tetragonal Sn2CuSbBr8 (No. 99)
functional: hybrid DFT (HSE06)
theoretical band gap: 1.55 eV

MgZn2O3 (P3m1)
functional: HSE06@PBE
theoretical band gap: 3.00 eV
experiment: MgZn2O3 (alloy, P63mc): band gap 3.99 eV (film, optical transmission)

trigonal TiSi7C8 (No. 156)
functional: GLLB-SC
theoretical band gap: 1.53 eV

Be2GaN2Cl (P-6m2), on the lattice of Be2LuN2Cl
functional: HSE06@PBE
theoretical band gap: 1.95 eV

tetragonal ZnMgO2 (No. 123), uniaxial strain ε = +2% along [100]
functional: GW (G0W0 from PBE)
theoretical band gap: 3.48 eV
experiment: ZnMgO2 (alloy, P63mc): band gap 4.5 eV (film)

monoclinic Ga3AlP3As (No. 8)
functional: DFT (LDA)
theoretical band gap: 1.23 eV

InGa7Se8 (P3m1)
functional: HSE06@PBE
theoretical band gap: 1.52 eV

monoclinic GeSi3O8 (No. 12)
functional: GW (G0W0 from PBE)
theoretical band gap: 6.41 eV

GeSi2N4 (P21/m)
functional: PBE+D3(BJ)
theoretical band gap: 3.65 eV

rock-salt GaP (Fm-3m), at 1.5 GPa
functional: DFT (LDA)
theoretical band gap: 0.00 eV
experiment: GaP (F-43m): band gap 2.3 eV (p-type)

Ga4Te2SeS, sheet, -2% uniaxial strain along a shortest lattice vector
functional: HSE06@PBE
theoretical band gap: 2.18 eV

InCu7O4 (C2/m)
functional: PBE0
theoretical band gap: 1.86 eV

GeSiO4 (I41/a), on the lattice of SnSiO4
functional: DFT-PBE
theoretical band gap: 1.16 eV

monoclinic W4Se5Te3 (No. 8)
functional: r2SCAN+rVV10
theoretical band gap: 0.87 eV

tetragonal BaTiO3 (P4mm), +1.6% biaxial strain in the (100) plane
functional: DFT-PBE
theoretical band gap: 1.87 eV
experiment: unstrained BaTiO3 (tetragonal, P4mm): band gap 3.3 eV

cubic Sr3NBi (No. 221)
functional: WC
theoretical band gap: 0.22 eV
experiment: band gap 0.89 eV (powder, diffuse reflectance)